Task: estimate the LDA result for Ti2TaSi6 [C222] (remark: doubtful: it includes the strain energy of another functional's geometry).
Answer: E_f -0.65 eV/atom

Task: estimate the LDA result for InB4NAs4 [R3m].
Answer: atomic volume 13.8 Å3/atom

Q: What does PBEsol give for CaAgPO4 [I-4]?
A: The elastic Debye temperature θD is 197.1 K.

Q: What does PBEsol give for MgZn3Se3Te [Pmm2]?
A: The atomic volume is 24.6 Å3/atom.

Task: estimate the r2SCAN result for Zn3CdS4 [P6_3mc].
Answer: atomic volume 20.9 Å3/atom

Q: What does rev-vdW-DF2 give for AlB2-type HfB2 (+3% strain along the [11-20] axis, no transverse cell relaxation)?
A: The lowest zone-centre optic mode frequency (negative when imaginary) is 422.1 1/cm.

Q: What does LAK give for Mo2AsP [Imm2]?
A: The atomic volume is 15.7 Å3/atom.

Experiment gives ZnO (P63mc) a volume of 11.90 Å³/atom (293 K, diffraction).
Task: estimate the PBEsol result for B4 ZnO.
Answer: atomic volume 11.8 Å3/atom

Q: What does vdW-DF2 give for LaCu4In2 [I4/mmm] (at the lattice parameters of LaPd4In2)?
A: The density of states N(E) averaged over approximately EF ± 0.2 eV is 0.461 states/eV per atom.

Q: What does HSE06 give for YPd2Al [P6_3/mmc] (at 12 GPa)?
A: The density of states N(E) averaged over approximately EF ± 0.2 eV is 0.442 states/eV per atom.

Task: estimate the HISS result for Fe3Ge [Fm-3m] (+3% biaxial strain in the (110) plane) (remark: doubtful: the cells may be in different spin or electronic states, so their differences needn't come from the stated change).
Answer: lowest zone-centre optic mode frequency (negative when imaginary) 154.7 1/cm

Q: What does r2SCAN give for IrRh3 [Pm-3m]?
A: The room-temperature resistivity is 5.8 uOhm cm.

Q: What does PBEsol give for CsZn2BO3Cl2 [R32]?
A: The elastic Debye temperature θD is 244.5 K.

Task: estimate the PET-OMat-S (machine-learned potential) result for Y2IrSi [Amm2] (under uniaxial strain of +1% in the [001] direction) (remark: without LO-TO splitting).
Answer: highest Γ-point phonon frequency 312 1/cm

Task: estimate the PET-OMat-S (machine-learned potential) result for MgHfPd2 [Fm-3m] (ε_biax = +3% in the (111) plane, all other strains zero).
Answer: strain energy per atom 25.50 meV per atom and average in-plane stress (σxx + σyy)/2 (tensile > 0) 7.308 GPa

Q: What does PBEsol give for SnGe7 [P-4m2]?
A: The E_f is 0.03 eV/atom.

Q: What does AM05 give for Ga4BP5 [I-4m2]?
A: The harmonic average of the effective mass of holes over crystal directions is 0.231 mₑ.

Q: What does PBEsol give for Co2NiMgN [P4/mmm] (remark: without LO-TO splitting)?
A: The highest Γ-point phonon frequency is 592 1/cm.

Task: estimate the PBEsol result for CsNa2As [Fm-3m] (remark: doubtful).
Answer: average electronic part of the relative permittivity 10.12 and long-wavelength refractive index n∞ averaged over polarisation directions 3.182

Q: What does vdW-DF-cx give for Li2Zn3Al [R-3m]?
A: The atomic volume is 15.9 Å3/atom.

Task: estimate the r2SCAN result for RuCu7 [Fm-3m].
Answer: E_f 0.15 eV/atom

In the lab, unstrained CaS (Fm-3m) shows a smallest direct gap of 5.3 eV.
Q: What does r2SCAN give for CaS [P6_3/mmc] (under uniaxial strain of +0.5% in the [11-20] direction)?
A: The computed direct band gap is 3.259 eV.

Task: estimate the HSE06 result for LaIr2B2N [I4/mmm] (under uniaxial strain of +0.8% in the [001] direction).
Answer: computed band-gap energy 0.00 eV

Q: What does AM05 give for Ti3RuCu4 [P4/mmm]?
A: The density of states N(E) averaged over approximately EF ± 0.2 eV is 0.554 states/eV per atom and the maximum local spin moment is 0.010 μB.

Task: estimate the SevenNet-l3i5 (machine-learned potential) result for SrPdIn [P-6m2] (remark: doubtful: it relaxed to a cell whose proportions differ from the given one's by over 8%; without LO-TO splitting).
Answer: highest Γ-point phonon frequency 115 1/cm

Task: estimate the PBEsol+DMFT result for HfTiAl2 [Cmmm].
Answer: maximum PM-phase persistent d-shell moment 0.310 μB, largest unscreened (instantaneous) d-shell local moment 1.641 μB and effective mass enhancement 1.185

Task: estimate the HSE06 result for HfAu4Si [Cmmm] (on the lattice of HfAu4Ga).
Answer: computed band-gap energy 0.00 eV

Q: What does r2SCAN give for HfCu3S4 [P-43m]?
A: The density of states N(E) averaged over approximately EF ± 0.4 eV is 0.733 states/eV per atom.

Q: What does PBEsol give for Sr2YLuAg2Se6 [Cm]?
A: The polycrystalline longitudinal sound velocity is 3.835 km s⁻¹, the transverse sound velocity vt of the polycrystalline aggregate is 2.080 km s⁻¹ and the elastic Debye temperature θD is 236.8 K.

Q: What does MEAM (force field) give for MnCoNi4 [Pmm2] (at 10 GPa)?
A: The lowest zone-centre optic mode frequency (negative when imaginary) is 113.4 1/cm.

Q: What does HSE06 give for PtCoNi2Si2 [P4mm] (remark: doubtful: a missing or small moment may come from starting with too little spin, or none)?
A: The density of states N(E) averaged over approximately EF ± 0.2 eV is 0.338 states/eV per atom.

Task: estimate the HSE06 result for Be2Hg2STe3 [Pmm2] (ε_biax = -3% in the (001) plane, all other strains zero).
Answer: computed direct band gap 1.010 eV, strain energy per atom 18.38 meV per atom and average in-plane stress (σxx + σyy)/2 (tensile > 0) -4.030 GPa